Calculated properties

crystal & symmetry & method & worst-case Pourbaix instability ΔG_pbx normalised per cobalt atom (pH = 14, E = −0.2 to 0.2 V) [eV] \\
\hline
AlCo₃Fe₂ & Cmmm & derived from a Pourbaix diagram (r²SCAN, with tabulated energies of ions and oxides) & 1.973 \\